MoBeB in #187 by DFT-PBEsol -> ρel-ph (T = 300 K, lowest-resistivity direction) 6.47 μΩ·cm, ratio of the largest to the smallest principal resistivity 1.52, phonon-limited electrical resistivity at 77 K from the Ziman formula 0.69 μΩ·cm, temperature coefficient of the phonon-limited resistivity at 300 K 0.434 % per K, Drude relaxation time at 300 K 16.7 fs, plasma frequency (PBEsol) 5.92 eV
SrInSn in #186 by DFT-PBEsol -> ρel-ph (T = 300 K, lowest-resistivity direction) 44.09 μΩ·cm, ratio of the largest to the smallest principal resistivity 4.16, phonon-limited electrical resistivity at 77 K from the Ziman formula 21.63 μΩ·cm, temperature coefficient of the phonon-limited resistivity at 300 K 0.34 % per K, Drude relaxation time at 300 K 4.8 fs, plasma frequency (PBEsol) 3.38 eV
ScTi2N2 in #71 by DFT-r2SCAN -> ρel-ph (T = 300 K, lowest-resistivity direction) 23.51 μΩ·cm
Ta2AuN in #187 by DFT-PBEsol -> ρel-ph (T = 300 K, lowest-resistivity direction) 25.04 μΩ·cm, ratio of the largest to the smallest principal resistivity 1.19, 300 K nanowire resistivity for a square cross section 8 nm on a side 48.4 μΩ·cm
Ta2CAs in #194 by DFT-PBEsol -> ρel-ph (T = 300 K, lowest-resistivity direction) 13.25 μΩ·cm, ratio of the largest to the smallest principal resistivity 1.26, phonon-limited electrical resistivity at 77 K from the Ziman formula 2.12 μΩ·cm, temperature coefficient of the phonon-limited resistivity at 300 K 0.395 % per K, Drude relaxation time at 300 K 10.7 fs, plasma frequency (PBEsol) 5.45 eV
half-Heusler MgNiSb in F-43m by DFT-PBEsol -> ρel-ph (T = 300 K, lowest-resistivity direction) 8.08 μΩ·cm, ratio of the largest to the smallest principal resistivity 1.00, phonon-limited electrical resistivity at 77 K from the Ziman formula 1.18 μΩ·cm, temperature coefficient of the phonon-limited resistivity at 300 K 0.366 % per K, Drude relaxation time at 300 K 17.3 fs, plasma frequency (PBEsol) 5.92 eV
Zr2PN in #194 by DFT-PBEsol -> ρel-ph (T = 300 K, lowest-resistivity direction) 14.86 μΩ·cm, ratio of the largest to the smallest principal resistivity 1.38, phonon-limited electrical resistivity at 77 K from the Ziman formula 1.29 μΩ·cm, temperature coefficient of the phonon-limited resistivity at 300 K 0.44 % per K, Drude relaxation time at 300 K 33.2 fs, plasma frequency (PBEsol) 3.00 eV
Th2Be2AlSi in #44 by DFT-PBEsol -> ρel-ph (T = 300 K, lowest-resistivity direction) 33.05 μΩ·cm, ratio of the largest to the smallest principal resistivity 1.62, phonon-limited electrical resistivity at 77 K from the Ziman formula 6.29 μΩ·cm, temperature coefficient of the phonon-limited resistivity at 300 K 0.386 % per K, Drude relaxation time at 300 K 9.6 fs, plasma frequency (PBEsol) 3.40 eV
Ti4CNH2 in #166 by DFT-r2SCAN -> ρel-ph (T = 300 K, lowest-resistivity direction) 40.88 μΩ·cm
Li4PtAg in #164 by DFT-r2SCAN -> ρel-ph (T = 300 K, lowest-resistivity direction) 7.73 μΩ·cm
Ni2Po2Br in #166 by DFT-r2SCAN -> ρel-ph (T = 300 K, lowest-resistivity direction) 18.82 μΩ·cm, ratio of the largest to the smallest principal resistivity 10.53, Ziman resistivity ρe-ph at T = 77 K (r²SCAN) 5.52 μΩ·cm, r2SCAN relative temperature coefficient of the electron-phonon resistivity, d(ln ρ)/dT, at 300 K 0.35 % per K, Drude relaxation time at 300 K (r2SCAN) 14.7 fs, ħω_p (r²SCAN) 3.52 eV
HfCu2Si2 in #139 by DFT-PBEsol -> ρel-ph (T = 300 K, lowest-resistivity direction) 22.17 μΩ·cm, ratio of the largest to the smallest principal resistivity 1.41, 300 K nanowire resistivity for a square cross section 8 nm on a side 50.6 μΩ·cm
Sr4GaGe3 in Pmm2 by DFT-r2SCAN -> ρel-ph (T = 300 K, lowest-resistivity direction) 30.71 μΩ·cm, ratio of the largest to the smallest principal resistivity 30.56, Ziman resistivity ρe-ph at T = 77 K (r²SCAN) 9.70 μΩ·cm, r2SCAN relative temperature coefficient of the electron-phonon resistivity, d(ln ρ)/dT, at 300 K 0.35 % per K, Drude relaxation time at 300 K (r2SCAN) 18.9 fs, ħω_p (r²SCAN) 2.22 eV
V2Ru in #139 by DFT-r2SCAN -> ρel-ph (T = 300 K, lowest-resistivity direction) 10.43 μΩ·cm
Li2Pt2H3 in #47 by DFT-r2SCAN -> ρel-ph (T = 300 K, lowest-resistivity direction) 2.13 μΩ·cm, ratio of the largest to the smallest principal resistivity 2.56, Ziman resistivity ρe-ph at T = 77 K (r²SCAN) 0.36 μΩ·cm, r2SCAN relative temperature coefficient of the electron-phonon resistivity, d(ln ρ)/dT, at 300 K 0.527 % per K, Drude relaxation time at 300 K (r2SCAN) 21.6 fs, ħω_p (r²SCAN) 8.08 eV
Sc2OsZn in #225 by DFT-PBEsol -> ρel-ph (T = 300 K, lowest-resistivity direction) 15.26 μΩ·cm, ratio of the largest to the smallest principal resistivity 1.00, phonon-limited electrical resistivity at 77 K from the Ziman formula 2.31 μΩ·cm, temperature coefficient of the phonon-limited resistivity at 300 K 0.37 % per K, Drude relaxation time at 300 K 15.7 fs, plasma frequency (PBEsol) 4.51 eV
Nb2N3 in P-4m2 by DFT-r2SCAN -> ρel-ph (T = 300 K, lowest-resistivity direction) 51.43 μΩ·cm, ratio of the largest to the smallest principal resistivity 3.74, Ziman resistivity ρe-ph at T = 77 K (r²SCAN) 6.19 μΩ·cm, r2SCAN relative temperature coefficient of the electron-phonon resistivity, d(ln ρ)/dT, at 300 K 0.42 % per K, Drude relaxation time at 300 K (r2SCAN) 5.2 fs, ħω_p (r²SCAN) 3.71 eV
IrTe2 (iridium ditelluride) in #12 by DFT-r2SCAN -> ρel-ph (T = 300 K, lowest-resistivity direction) 20.91 μΩ·cm, ratio of the largest to the smallest principal resistivity 4.07, Ziman resistivity ρe-ph at T = 77 K (r²SCAN) 5.29 μΩ·cm, r2SCAN relative temperature coefficient of the electron-phonon resistivity, d(ln ρ)/dT, at 300 K 0.354 % per K, Drude relaxation time at 300 K (r2SCAN) 36.8 fs, ħω_p (r²SCAN) 2.10 eV; vs experimental value: IrTe2 (P-3m1): plasma energy = 4.84 eV (roughly, in the basal plane, at 300 K, by optical reflectance, on a single crystal)
ThSnPo in #139 by DFT-r2SCAN -> ρel-ph (T = 300 K, lowest-resistivity direction) 20.87 μΩ·cm
Li2MgAl in F-43m by DFT-PBEsol -> ρel-ph (T = 300 K, lowest-resistivity direction) 7.93 μΩ·cm, ratio of the largest to the smallest principal resistivity 1.00, 300 K nanowire resistivity for a square cross section 8 nm on a side 21.4 μΩ·cm, ρph(300 K) × density 11.8 μΩ cm g/cm³
D022 TaNi3 in #139 by DFT-PBEsol -> ρel-ph (T = 300 K, lowest-resistivity direction) 8.58 μΩ·cm, ratio of the largest to the smallest principal resistivity 1.45, 300 K nanowire resistivity for a square cross section 8 nm on a side 19.0 μΩ·cm
SrPd3Be2 in #191 by DFT-PBEsol -> ρel-ph (T = 300 K, lowest-resistivity direction) 4.70 μΩ·cm, ratio of the largest to the smallest principal resistivity 3.55, phonon-limited electrical resistivity at 77 K from the Ziman formula 1.38 μΩ·cm, temperature coefficient of the phonon-limited resistivity at 300 K 0.387 % per K, Drude relaxation time at 300 K 19.8 fs, plasma frequency (PBEsol) 5.23 eV
ThPdGa2 in #63 by DFT-PBEsol -> ρel-ph (T = 300 K, lowest-resistivity direction) 20.85 μΩ·cm, ratio of the largest to the smallest principal resistivity 1.20, phonon-limited electrical resistivity at 77 K from the Ziman formula 4.25 μΩ·cm, temperature coefficient of the phonon-limited resistivity at 300 K 0.35 % per K, Drude relaxation time at 300 K 22.4 fs, plasma frequency (PBEsol) 3.10 eV
PtTeSe in P3m1 by DFT-PBEsol -> ρel-ph (T = 300 K, lowest-resistivity direction) 20.97 μΩ·cm, ratio of the largest to the smallest principal resistivity 1.24, phonon-limited electrical resistivity at 77 K from the Ziman formula 3.91 μΩ·cm, temperature coefficient of the phonon-limited resistivity at 300 K 0.35 % per K, Drude relaxation time at 300 K 14.0 fs, plasma frequency (PBEsol) 3.95 eV